Calculated properties

Calculations on MgGa2P2 (R-3m, rhombohedral) with MACE-MPA-0 (machine-learned potential) yield an average volume per atom of 19.8 Å3/atom.
With optB88-vdW, we obtain for AlNbO4 (aluminum niobate) (P-4m2, tetragonal) (at 2 GPa) (remark: doubtful) a conduction-band effective mass of 0.73 mₑ.
With DFT-PBEsol, we obtain for AgLiTa2S6 (Cmmm) (at 6 GPa) a near-Fermi-level density of states (DOS, window half-width ≈ 0.2 eV) of 0.191 states/eV per atom.
With PBE0, we obtain for GeSi2O6 (C2) a calculated bandgap of 7.26 eV.
Calculations on a two-dimensional (2D) nanosheet of GeO (germanium monoxide) with DFT-PBE yield an ionization energy of 5.59 eV.
Measurements on unstrained TiFe (Pm-3m) find a volume of 13.18 Å³/atom (diffraction). Calculations on TiFe (Pm-3m) (+1.2% biaxial strain in the (001) plane) with DFT-PBEsol yield an average volume per atom of 12.6 Å3/atom.
Calculations on CsKO (F-43m, cubic) (+0.8% biaxial strain in the (111) plane) with PBE0 yield a calculated bandgap of 3.87 eV.
With DFT-r2SCAN, we obtain for a two-dimensional (2D) nanosheet of WTe2 (tungsten ditelluride) an electron affinity (EA) of 3.75 eV.
Calculations on SnSi2Ge3 (Imm2, orthorhombic) (+1% uniaxial strain along [001], other dimensions held) with DFT-PBEsol yield a strain energy of 0.789 meV/atom and an axial stress under uniaxial loading (tensile positive) of 1.162 GPa.
With PET-OMat-S (machine-learned potential), we obtain for CrMnB8 (P2/m) a minimum optical phonon frequency ω_min at the Γ point (imaginary modes negative) of 271.5 cm⁻¹.
With PBE+D3(BJ), we obtain for WSSe (P3m1, trigonal) an average volume per atom of 18.6 Å3/atom.
With RPBE, we obtain for TaTiSiGe (Pmm2, orthorhombic) (on the lattice of ZrTiSiGe) a near-Fermi-level density of states (DOS, window half-width ≈ 0.2 eV) of 0.536 states/eV per atom.
Calculations on FeCo5Pd2 (P3m1, trigonal) with DFT-PBEsol yield a net magnetic moment μ of 1.39 Bohr magnetons per atom.
With DFT-r2SCAN, we obtain for SrBaF4 (P4/mmm) a conduction-band effective mass of 0.59 mₑ.
With PBE+D3(BJ), we obtain for AlB5N6 (P-62m) a formation energy of -1.04 eV/atom.
With DFT-PBEsol, we obtain for Sc2B3N5 (R3m, rhombohedral) an average volume per atom of 8.8 Å3/atom.
Experimentally, Cs2PdC2 (P-3m1) has a highest zone-centre phonon of 1841 cm⁻¹ (powder, Raman). With DFT-PBEsol, we obtain for Cs2PdC2 (P-3m1, trigonal) (remark: without LO-TO splitting) a top zone-centre optical mode of 1824 cm⁻¹.
With PET-OMAD-S (machine-learned potential), we obtain for VSi (Cmmm) (on the lattice of TiSi) a minimum optical phonon frequency ω_min at the Γ point (imaginary modes negative) of 129.1 cm⁻¹.
With MACE-MPA-0 (machine-learned potential), we obtain for ordered W0.2Mo0.8C (Amm2, orthorhombic) a B0 of 387 GPa.
Calculations on Ti3V2Si3 (P63/mcm) (-3% biaxial strain in the (10-10) plane) with DFT (LDA) yield a near-Fermi-level density of states (DOS, window half-width ≈ 0.4 eV) of 0.644 states/eV per atom.
With PET-OMat-S (machine-learned potential), we obtain for TiMn6Al3As3 (P-6m2, hexagonal) an arithmetic mean of the Voigt and Reuss shear moduli of 90.89 GPa, a Hill-averaged Young's modulus of 221.3 GPa, a stiffness matrix element C11 of 274.4 GPa, a stiffness matrix element C12 of 100.2 GPa, a stiffness matrix element C13 of 39.40 GPa and a stiffness matrix element C33 of 273.3 GPa.
Calculations on ZnSiN2 (zinc silicon nitride) (R-3m, rhombohedral) with HSE06@PBE yield a calculated bandgap of 3.43 eV.
In experiments on unstrained BaTiO3 (Pm-3m), the band gap is 3.41 eV (thermal gap from high-temperature equilibrium conductivity (above 600 C), conductivity minimum vs PO2). Calculations on cubic barium titanate (Pm-3m, cubic) (+1% uniaxial strain along [001]) with GW (G0W0@PBE) yield a calculated min. direct gap of 3.148 eV.
Calculations on Na2Hg2CTe (P-6m2, hexagonal) with vdW-DF-cx (remark: doubtful: it relaxed to a cell whose proportions differ from the given one's by over 8%) yield a near-Fermi-level density of states (DOS, window half-width ≈ 0.2 eV) of 0.404 states/eV per atom.